Calculated properties

| Formula | Space group | System | Theory | Remark | Result | observed |
|---|---|---|---|---|---|---|
| Fe7N2Tl | P4/mmm, no. 123 | - | SCAN | - | density of electronic states g(E) within roughly 0.2 eV on either side of the Fermi level 0.520 states/eV per atom; spin polarisation near the Fermi level -80.67 %; maximum spin magnetic moment on a single atom 2.872 μB | - |
| Au2Pb2ScY | P3m1, no. 156 | - | MS-PBEl | doubtful: the average over energy may be far from the value at the Fermi level itself, and can even change the other way | density of electronic states g(E) within roughly 0.2 eV on either side of the Fermi level 0.225 states/eV per atom | - |
| L12 Rh3V | - | biaxially strained by +2.4% in the (111) plane, cell otherwise fixed | PBEsol | - | density of electronic states g(E) within roughly 0.2 eV on either side of the Fermi level 0.637 states/eV per atom; average Fermi velocity 4.610 10⁵ m/s; strain energy E_s 31.18 meV per atom; average in-plane stress (tensile positive) 14.84 GPa | - |
| CrAu4 | I4/m | - | PBEsol | - | density of electronic states g(E) within roughly 0.2 eV on either side of the Fermi level 0.532 states/eV per atom; maximum spin magnetic moment on a single atom 3.394 μB | ordered moment = 3.2 μB (Au4X structure, for Cr, literature magnetic measurement) |
| CdSc2Zr | P4/mmm, no. 123 | ε_biax = +2.25% in the (001) plane | HSE06 | - | density of electronic states g(E) within roughly 0.2 eV on either side of the Fermi level 0.563 states/eV per atom; average Fermi velocity 3.347 10⁵ m/s | - |
| Mn3Sn | Pm-3n, no. 223 | - | HSE06 | not the ground state | density of electronic states g(E) within roughly 0.2 eV on either side of the Fermi level 0.360 states/eV per atom; spin polarisation near the Fermi level 24.59 %; modulus of rigidity (Hill average) 32.99 GPa; isotropic Young's modulus in the Voigt–Reuss–Hill (VRH) scheme 83.80 GPa; elastic constant C11 132.3 GPa; elastic constant C12 24.92 GPa | - |
| ScV2 | P6/mmm, no. 191 | biaxially strained by +3% in the (0001) plane, cell otherwise fixed | LDA | - | density of electronic states g(E) within roughly 0.2 eV on either side of the Fermi level 1.123 states/eV per atom; average Fermi velocity 2.583 10⁵ m/s; strain energy E_s 26.02 meV per atom; average in-plane stress (tensile positive) 8.533 GPa | - |
| Pd8Al | C2/m | on the lattice of Au8Al | WC | doubtful | density of electronic states g(E) within roughly 0.2 eV on either side of the Fermi level 1.308 states/eV per atom | - |
| InGaAl2P4 | P222 | - | HSE06 | - | density of electronic states g(E) within roughly 0.2 eV on either side of the Fermi level 0.277 states/eV per atom | - |
| MgZnPt6 | Fm-3m | -2.4% biaxial strain in the (111) plane, other dimensions held | WC | - | density of electronic states g(E) within roughly 0.2 eV on either side of the Fermi level 0.821 states/eV per atom | - |
| Ba2CuO6U | Fm-3m, no. 225 | - | PBEsol+U+SOC | - | density of electronic states g(E) within roughly 0.2 eV on either side of the Fermi level 0.753 states/eV per atom | - |
| InS (indium monosulfide) | F-43m, no. 216 | at 1.5 GPa | PBEsol | - | density of electronic states g(E) within roughly 0.2 eV on either side of the Fermi level 0.636 states/eV per atom; average Fermi velocity 4.347 10⁵ m/s; ΔH relative to I4/mmm 373.3 meV per atom | - |